First-principles data

formula & symmetry & case & theory & remark & result & experimental value \\
\hline
CdKCsO$_2$ & C2/m & - & r²SCAN & - & effective mass of electrons 0.41 m₀ & - \\
ZnCd$_6$Te$_7$ & R3m & - & PET-OMat-S (machine-learned potential) & - & Voigt–Reuss–Hill shear modulus 13.70 GPa; VRH Young's modulus 36.40 GPa; elastic stiffness c11 56.12 GPa; elastic stiffness c12 25.68 GPa; elastic stiffness c13 22.61 GPa; elastic stiffness c33 64.23 GPa & - \\
Al$_3$AuPd$_2$ & P4/mmm & - & PET-OMat-S (machine-learned potential) & - & bulk modulus B$_0$ 139 GPa & - \\
SnRhIrMn & Pmmm & in the MnCoIrSn lattice & PBEsol+SOC & - & total magnetic moment per atom 1.02 μB per atom & - \\
TlMoOCl$_4$ & C2 & (100)-plane biaxial strain: +1.5%, cell clamped out of plane & rVV10 & without LO-TO splitting & highest Γ-point phonon frequency 853 cm^-1 & - \\
Lu$_2$LiO$_3$H & Immm & - & MACE-MPA-0 (machine-learned potential) & - & formation energy from the elements -2.67 eV per atom & - \\
Na3BiS4 & I-43m & - & HSE & - & theoretical density 3.540 g cm⁻³; mean NN distance 2.637 angstrom; lattice parameter along the a axis 7.250 angstrom; average of the 4 shortest interatomic distances from the Bi site 2.432 angstrom & - \\
HgSe & P3221 & -2.25% uniaxial strain along [1-100] & HSE & - & mean atomic volume 29.1 Å³ per atom & unstrained HgSe (F-43m): volume = 28.07 Å³/atom (diffraction) \\
Ga6PSb5 & Pmm2 & - & HSE & doubtful: it includes the strain energy of another functional's geometry & formation energy from the elements -0.26 eV per atom & - \\
HfRuIr6 & P4/mmm & - & HSE & - & mean atomic volume 14.5 Å³ per atom & - \\
β-cristobalite silica & I-42d & (110)-plane biaxial strain: +3% & Tersoff (force field) & - & mean atomic volume 16.3 Å³ per atom & unstrained SiO2 (P3221): volume = 12.58 Å³/atom (298 K, diffraction) \\
Au$_5$Mn & P-62m & pressurized to 9 GPa & LDA & - & electronic DOS in a window of about ±0.2 eV centered on the Fermi energy 0.445 states/eV per atom; degree of spin polarisation around E$_F$ -31.12 %; largest local magnetic moment (spin contribution) 3.735 Bohr magnetons & - \\
CaSiAs$_2$ & I-42d & - & TM & - & effective mass of electrons 0.47 m₀ & - \\
SnInPdMg & P3m1 & - & r²SCAN+SOC & - & formation energy from the elements -0.36 eV per atom & - \\
ZnLi$_2$BrCl$_3$ & Cm & - & r²SCAN & doubtful & directionally averaged hole effective mass (harmonic mean) 1.916 m₀ & - \\
chalcopyrite copper gallium telluride & - & - & r²SCAN & - & elastic stiffness c44 37.53 GPa; Voigt-Reuss-Hill Poisson ratio ν$_{VRH}$ 0.283; aggregate compressional wave velocity V$_P$ 3.958 km/s; isotropic aggregate V$_S$ 2.179 km/s; θ$_D$^el 240.0 K & longitudinal speed of sound = 3.98 km/s (roughly, by ultrasonic pulses), transverse speed of sound = 2.12 km/s (by ultrasonic pulses), Debye temperature = 183 K (chalcopyrite) \\
MgLa3Y2 & P4/mmm & - & GGA-PBEsol & - & bulk modulus B$_0$ 34 GPa & - \\
C$_2$CdN$_2$S$_2$ & P2$_1$/c & - & MACE-MPA-0+D3(BJ) (machine-learned potential) & - & mean atomic volume 17.8 Å³ per atom & - \\
PbMn$_{10}$Si & C2/m & - & r²SCAN & without LO-TO splitting & highest Γ-point phonon frequency 261 cm^-1 & - \\
NbFr$_2$SeCl$_5$ & I4mm & - & r²SCAN+D3(BJ)-ATM & - & relative permittivity ε$_r$ (electronic contribution, averaged over directions) 3.215; directionally averaged long-wavelength refractive index 1.793 & - \\
Nb$_2$Ti & I4/mmm & - & vdW-DF3-opt2 & - & calculated band gap 0.00 eV & - \\
strontium oxide (SrO) & P6$_3$mc & in the BaO lattice & HSE & - & calculated E$_g$ (direct) 3.475 eV & unstrained SrO (phase not stated): smallest direct gap = 5.79 eV (2 K, at X) \\
Cd$_2$ZnBeS$_4$ & P-42m & - & PBEsol+D3(BJ) & doubtful: the cell and its end members may not have kept one structure & alloy formation enthalpy from the P-43m parent compounds BeCd$_3$S$_4$ and BeZn$_3$S$_4$ 13.12 meV/atom & - \\
ordered Mg$_{0.5}$Zn$_{0.5}$KH$_2$F & I4/mmm & - & MS-PBEl & - & mean atomic volume 13.4 Å³ per atom & - \\
GaInZrY & P4mm & in the ScZrInGa lattice & HISS & - & electronic DOS in a window of about ±0.2 eV centered on the Fermi energy 0.594 states/eV per atom & - \\
ZnAlAsO & Pca21 & - & r²SCAN & - & formation energy from the elements -1.14 eV per atom & - \\
CuCdLa$_2$Si$_2$ & P-6m2 & - & GGA-PBEsol & without LO-TO splitting & highest Γ-point phonon frequency 335 cm^-1 & - \\
rock-salt barium oxide & Fm-3m & (001)-plane biaxial strain: +1% & PET-OMat-S (machine-learned potential) & - & mean atomic volume 22.4 Å³ per atom & - \\
ordered Ge$_{0.5}$Si$_{0.5}$O$_2$ & Cmmm & (001)-plane biaxial strain: -2% & rigid-ion Morse (force field) & - & strain energy per atom 11.38 meV/atom; mean in-plane stress σ$_∥$ (positive = tensile) -10.71 GPa & - \\
IrCoGe$_2$ & Pmn2$_1$ & +1% strain applied along the [010] axis & GGA-PBEsol & without LO-TO splitting & highest Γ-point phonon frequency 287 cm^-1 & - \\
Cd2HgZnTe2SeS & Pmm2 & - & GGA-PBEsol & - & bulk modulus B$_0$ 49 GPa & - \\
Ru$_3$LuB & Pm-3m & in the HfRu$_3$B lattice & HSE & - & calculated band gap 0.00 eV & - \\